Task: estimate the DFT-PBE result for substitutional Au on the Ag site (next to 10 Ag and 2 Al) in monoclinic AlAg (space group P2/m) (substitution level 1/16).
Answer: lattice constant a 5.100 Å, lattice constant b 2.939 Å, lattice constant c 9.239 Å, mean distance from the doped site to its 12 nearest neighbours 2.910 Å and change in volume per atom 0.073 %

Q: What does DFT-PBEsol give for substitutional Pd on the Pt site (site 3 of 4) in monoclinic Pt4MoNbSi6 (space group Pm) (substitution level 1/8)?
A: The lattice constant a is 5.475 Å, the lattice constant b is 3.522 Å, the lattice constant c is 9.193 Å, the mean distance from the doped site to its 5 nearest neighbours is 2.472 Å and the change in volume per atom is -0.124 %.

Task: estimate the DFT-PBEsol result for In substituting for Ge (site 4 of 4) in Ge2STe (space group Cm) (1 in 16).
Answer: lattice constant a 7.124 Å, lattice constant b 3.973 Å, lattice constant c 13.14 Å, mean distance from the doped site to its 6 nearest neighbours 2.918 Å and change in volume per atom 0.184 %

Task: estimate the DFT-r2SCAN result for tetragonal In4Au (space group I4/mmm).
Answer: lattice constant a 3.368 Å and lattice constant c 21.14 Å

Task: estimate the rev-vdW-DF2 result for substitutional Al on the Sn site in alpha-tin monoselenide (12.5% Al substitution).
Answer: lattice constant a 11.58 Å, lattice constant b 4.169 Å, lattice constant c 4.433 Å, mean distance from the doped site to its 3 nearest neighbours 2.492 Å and change in volume per atom -2.195 %

Task: estimate the DFT-r2SCAN result for substitutional In on the Sn site (site 1 of 2) in monoclinic ordered SnSi1.5Ge0.5N4 (space group Pm) (substitution level 1/4).
Answer: lattice constant a 7.908 Å, lattice constant b 3.078 Å, lattice constant c 8.110 Å, mean distance from the doped site to its 4 nearest neighbours 2.054 Å and change in volume per atom 0.232 %

Task: estimate the DFT-PBE result for substitutional Ge on the Al site (site 1 of 4) in monoclinic Al7PAs6 (space group Cm) (substitution level 1/14).
Answer: lattice constant a 7.006 Å, lattice constant b 28.20 Å, lattice constant c 4.061 Å, mean distance from the doped site to its 4 nearest neighbours 2.529 Å and change in volume per atom 0.757 %

Task: estimate the DFT-PBEsol result for Ge substituting for In in ScZnInO4 (space group R3m) (1 in 4).
Answer: lattice constant a 3.383 Å, lattice constant c 26.36 Å, mean distance from the doped site to its 6 nearest neighbours 2.008 Å and change in volume per atom -1.267 %

Q: What does DFT-PBEsol give for YVO4 (space group I41/amd)?
A: The lattice constant a is 7.110 Å and the lattice constant c is 6.241 Å.
As measured, YVO4 (I41/amd) has a = 7.12, c = 6.29 Å (zircon).

Q: What does DFT (LDA) give for substitutional Nb on the Hf site (4-fold site) in rhombohedral Sn2AgIrHf2 (space group R3m) (substitution level 1/8)?
A: The lattice constant a is 4.445 Å, the lattice constant c is 21.74 Å, the mean distance from the doped site to its 4 nearest neighbours is 2.696 Å and the change in volume per atom is -0.335 %.

Q: What does DFT-PBE give for orthorhombic ordered In0.25Al0.75 (space group Pmmm)?
A: The lattice constant a is 2.985 Å, the lattice constant b is 4.009 Å, the lattice constant c is 6.486 Å, the density is 4.188 g/cm³, the mean distance to the nearest neighbour is 2.879 Å and the mean distance from Al to its 11 nearest neighbours is 2.956 Å.

Q: What does PBE+D3(BJ) give for rhombohedral Sc2Te3 (scandium(III) telluride) (space group R-3m)?
A: The lattice constant a is 4.063 Å, the lattice constant c is 29.84 Å, the density is 5.519 g/cm³, the mean distance to the nearest neighbour is 2.859 Å and the mean spacing of the layers is 9.946 Å.
As measured, Sc2Te3 (hexagonal) has a density of 5.29 g/cm³ (298 K).

Task: estimate the DFT-r2SCAN result for ThGeO4 (space group I41/amd).
Answer: lattice constant a 7.259 Å, lattice constant c 6.555 Å, density 7.090 g/cm³, mean distance to the nearest neighbour 1.857 Å and shortest distance between two atoms 1.757 Å
In experiments on it, a = 7.231 Å (zircon (β), thermally prepared) and the density is 7.16 g/cm³ (zircon (β), X-ray density).

Q: What does rev-vdW-DF2 give for substitutional As on the Te site in 2H-molybdenum ditelluride (space group P63/mmc) (substitution level 1/16)?
A: The lattice constant a is 3.532 Å, the lattice constant c is 13.76 Å, the mean distance from the doped site to its 3 nearest neighbours is 2.548 Å and the change in volume per atom is -2.170 %.

Task: estimate the DFT-PBE result for substitutional Pt on the Li site in rhombohedral Li2PNO6 (space group R32) (25% Pt substitution).
Answer: lattice constant a 4.964 Å, lattice constant c 16.19 Å and change in volume per atom 4.505 %

Q: What does DFT-PBE give for Se substituting for As in GaAl2PAs2 (space group I-4m2) (25% Se)?
A: The lattice constant a is 4.001 Å, the lattice constant c is 17.16 Å, the mean distance from the doped site to its 4 nearest neighbours is 2.575 Å and the change in volume per atom is 1.014 %.

Q: What does DFT-r2SCAN give for Ga substituting for Ge in A15 Nb3Ge (space group Pm-3n) (1 in 8)?
A: The lattice constant a is 5.146 Å, the mean distance from the doped site to its 12 nearest neighbours is 2.894 Å and the change in volume per atom is 0.121 %.

Task: estimate the DFT-PBE result for cubic Ge7C (space group P-43m).
Answer: lattice constant a 5.484 Å

Task: estimate the DFT-PBEsol result for substitutional Mg on the Na site (11-fold site) in Na3As-type sodium antimonide (substitution level 1/18).
Answer: lattice constant a 5.302 Å, mean distance from the doped site to its 11 nearest neighbours 3.327 Å and change in volume per atom -0.421 %

Task: estimate the DFT-PBE result for substitutional B on the Si site (site 5 of 5) in rhombohedral ordered Sn0.25Ge0.125Si0.625 (space group R3m) (substitution level 1/20).
Answer: lattice constant a 4.033 Å, lattice constant c 40.34 Å, mean distance from the doped site to its 4 nearest neighbours 2.231 Å and change in volume per atom -2.973 %

Q: What does DFT-PBE give for Zn substituting for Sn in Ag6InSn (space group P4/mmm) (1 in 4)?
A: The lattice constant a is 4.233 Å, the lattice constant c is 8.450 Å, the mean distance from the doped site to its 12 nearest neighbours is 2.939 Å and the change in volume per atom is -1.369 %.

Q: What does DFT (LDA) give for substitutional Sb on the Se site in orthorhombic GaCuSeTe (space group I212121) (substitution level 1/8)?
A: The lattice constant a is 5.723 Å, the lattice constant b is 5.735 Å, the lattice constant c is 11.49 Å, the mean distance from the doped site to its 4 nearest neighbours is 2.518 Å and the change in volume per atom is 1.180 %.

Task: estimate the DFT-PBE result for substitutional Ga on the Si site (site 2 of 4) in orthorhombic ordered Ge0.3Si0.7 (space group Imm2) (7.14% Ga substitution).
Answer: lattice constant a 3.947 Å, lattice constant b 19.72 Å, lattice constant c 5.567 Å, mean distance from the doped site to its 4 nearest neighbours 2.431 Å and change in volume per atom 1.083 %

Q: What does PBE+D3(BJ) give for beta-GaSe (space group P63/mmc)?
A: The lattice constant a is 3.777 Å, the lattice constant c is 15.96 Å, the density is 5.009 g/cm³, the mean distance to the nearest neighbour is 2.467 Å and the mean spacing of the layers is 7.981 Å.
In the lab, it shows a = 3.742 Å (β (GaS type), β assignment uncertain) and a density of 5.03 g/cm³ (hexagonal).

Q: What does DFT-PBE give for a slab cut parallel to the (111) plane of Ni (nickel) (~12 Å thick)?
A: The lattice constant a is 2.487 Å, the mean distance to the nearest neighbour is 2.471 Å and the height between the outermost atoms is 10.09 Å.

Q: What does DFT-PBEsol give for orthorhombic MoTi (space group Cmmm)?
A: The lattice constant a is 3.133 Å, the lattice constant b is 4.625 Å, the lattice constant c is 4.246 Å, the density is 7.763 g/cm³, the mean distance to the nearest neighbour is 2.639 Å and the shortest distance between two atoms is 2.639 Å.

Task: estimate the DFT-r2SCAN result for B2 IrAl (space group Pm-3m).
Answer: lattice constant a 2.993 Å
Experiment gives IrAl (Pm-3m) a = 2.987 Å.

Q: What does rev-vdW-DF2 give for substitutional Cl on the S site (site 1 of 2) in monoclinic FePS3 (iron phosphorus trisulfide) (space group C2/m) (5.56% Cl substitution)?
A: The lattice constant a is 5.833 Å, the lattice constant b is 10.26 Å, the lattice constant c is 6.641 Å, the mean distance from the doped site to its nearest neighbour is 2.113 Å and the change in volume per atom is 2.606 %.

Task: estimate the DFT-PBEsol result for La substituting for Ba (10-fold site) in Ba7Ga4As9 (space group Pmmn) (1 in 14).
Answer: lattice constant a 10.03 Å, lattice constant b 16.80 Å, lattice constant c 6.800 Å, mean distance from the doped site to its 10 nearest neighbours 3.222 Å and change in volume per atom -0.311 %

Q: What does r2SCAN+D3(BJ) give for substitutional I on the S site (next to 3 In) in rhombohedral ordered In0.5Ga0.5S0.5Se0.5 (space group R3m) (substitution level 1/8)?
A: The lattice constant a is 3.821 Å, the lattice constant c is 49.33 Å, the mean distance from the doped site to its 3 nearest neighbours is 2.970 Å and the change in volume per atom is 2.692 %.

Q: What does PBE+D3(BJ) give for substitutional P on the Se site in trigonal ordered MoS1.5Se0.5 (space group P3m1) (substitution level 1/4)?
A: The lattice constant a is 3.183 Å, the lattice constant c is 12.01 Å, the mean distance from the doped site to its 3 nearest neighbours is 2.410 Å and the change in volume per atom is -1.575 %.

Task: estimate the DFT-r2SCAN result for In4AlSb5 (space group Cm).
Answer: lattice constant a 15.17 Å, lattice constant b 4.584 Å and lattice constant c 11.20 Å